Simulation summary

Within r2SCAN0, Li2BeCl4 [P-3m1] is found to have a calculated direct band gap of 8.87 eV, a D_calc of 2.09 g/cm^3 and an energy relative to competing phases of 11 meV/atom. reidite (ZrSiO4) [I41/a] was studied in HSE06 hybrid DFT, where its calculated direct band gap equals 6.08 eV. yttrium molybdenum oxide (Y₂MoO₅) [C2/m] was studied in r2SCAN meta-GGA, where its calculated direct band gap equals 0.34 eV. Within r2SCAN meta-GGA, Cs2SrSnI6 [P21/m] is found to have a calculated direct band gap of 2.45 eV. Within r2SCAN meta-GGA, Ge3 In1 N5 [Pc] is found to have a calculated direct band gap of 1.92 eV. Cu1 Ga3 P2 S2 [P-4m2] was studied in HSE06 hybrid DFT, where its calculated direct band gap equals 1.92 eV. Within r2SCAN+U, zinc cobalt manganese oxide (Zn₂CoMnO₄) [Pm] is found to have a calculated direct band gap of 0.45 eV. Within r2SCAN+rVV10, strontium scandium titanium sulfide (SrSc₂TiS₆) [C2/m] is found to have a calculated direct band gap of 1.43 eV. Within r2SCAN+rVV10, PbAu2O5 [Pmn21] is found to have a calculated direct band gap of 0.63 eV. strontium cobalt nitride (SrCoN) [Cmcm] was studied in HSE06 hybrid DFT, where its calculated direct band gap equals 0.94 eV. Within HSE06 hybrid DFT, sodium aluminum telluride (NaAlTe₂) [Pmc2₁] is found to have a calculated direct band gap of 1.97 eV and a calculated band gap in the presence of spin-orbit coupling of 1.95 eV. Ni1 O6 Si1 Y2 [Pna2₁] was studied in r2SCAN+U, where its calculated direct band gap equals 3.50 eV. Within r2SCAN+U, Fe1 Na1 O14 Os3 Y3 [R-3m] is found to have a calculated direct band gap of 0.95 eV. Fe2 Ge1 O5 [P2/m] was studied in HSE06 hybrid DFT, where its calculated direct band gap equals 2.92 eV, its D_calc equals 4.47 g/cm^3 and its energy relative to competing phases equals 88 meV/atom. In the lab, CuScO2 (R-3m) shows an optical gap of 3.88 eV (3-layer polytype, powder, UV-vis absorption spectra). Within r2SCANh, delafossite CuScO₂ [R-3m] is found to have a calculated direct band gap of 3.29 eV, a D_calc of 4.60 g/cm^3 and an energy relative to competing phases of 0 meV/atom. Within HSE06 hybrid DFT, ThTe2I2 [P-1] is found to have a calculated direct band gap of 2.04 eV.